Simulation summary

compound; space group; case; expt.; theory; remark; result
Cs5AuAs2; R-3m; (11-20) surface, 9.2 Å film; -; HSE06; -; "mean NN distance 3.145 Å; distance between the top and bottom atomic planes of the slab 7.284 Å; smallest interatomic separation 2.514 Å"
WVNb2; Fm-3m, no. 225; -; -; PBEsol; -; calculated band gap E_g 0.00 eV
rhombohedral CuLaO3; -; substitutional zirconium impurity at the copper site, on 1 of 8 sublattice sites; -; PBEsol+DMFT; -; "largest lasting magnetic moment of any d shell in the paramagnetic regime 0.351 μ_B; largest instantaneous d-electron local moment 0.969 μ_B"
Zn2LaMg2(100) slab; I4/mmm, no. 139; thickness t = 8.6 Å; -; LDA; doubtful: it includes the strain energy of another functional's geometry; γ_surf 1.00 J/m2
Al2La2Se; R-3m, no. 166; -; -; SevenNet-0 (machine-learned potential); -; heat of formation -1.12 eV atom⁻¹
ZnSrBa2; -; thin film exposing the (110) face, approx. thickness 8 Å, Rb instead of the outermost Ba; -; PBEsol; -; "mean NN distance 3.547 Å; separation of the outermost nuclei along the surface normal 7.580 Å; minimum distance d_min from a substitution site to any atom in the rest of the slab 3.764 Å"
CaGa2Al2; P4/nmm; (100) surface, 6.4 Å film; -; PBEsol; -; work function φ 4.10 eV
Ge2Si7C; R3m, no. 160; neutral silicon vacancy defect (site 5 of 7), vs. pure elements, 30 atoms/cell; -; r2SCAN-L; doubtful: it includes the strain energy of another functional's geometry; formation enthalpy 1.17 eV
Sc2IrInO8; Cmmm; neutral O vacancy (next to 1 In and 2 Sc), 24-atom cell, from the pure elements; -; LDA; doubtful: it includes the strain energy of another functional's geometry; formation enthalpy 1.59 eV
Ga4V2Zr; I4/mmm, no. 139; -; a = 6.462, c = 5.207 Å; r2SCAN; -; "unit-cell parameter a 6.434 Å; c-axis lattice parameter 5.158 Å"
MoMg3N3; Cmcm, no. 63; substitutional germanium impurity at the nitrogen site (site 2 of 2), on 1 of 12 sublattice sites; -; PBEsol; doubtful: the cells may differ in a second way, such as a distortion that only some of them made, so their differences needn't come from the stated change; N(E) within ~0.4 eV of E_F 0.331 states/eV per atom
ZrHf2Sc8(110) slab; P-1, no. 2; thickness t = 8.6 Å; -; HSE06; -; N(E) within ~0.2 eV of E_F 1.084 states/eV per atom